GePd4Pt2Si2 (space group Amm2); PBE; electronic density of states near the Fermi level (within about 0.4 eV): 0.218 states/eV per atom
(111) CaF2-type FeSi2 surface, 6.2 Å film; RPBE; work function Φ: 4.99 eV; vs experimental value: FeSi2 (Cmce): work function 4.7 eV (film, ultraviolet photoelectron spectroscopy)
TiVC2 (space group R-3m), (10-10) surface, 3.5 Å film; LDA; work function Φ: 3.95 eV
PbSnTe2 (space group P4/mmm), (110) surface, 9.7 Å film; PBE; electron affinity (EA): 3.83 eV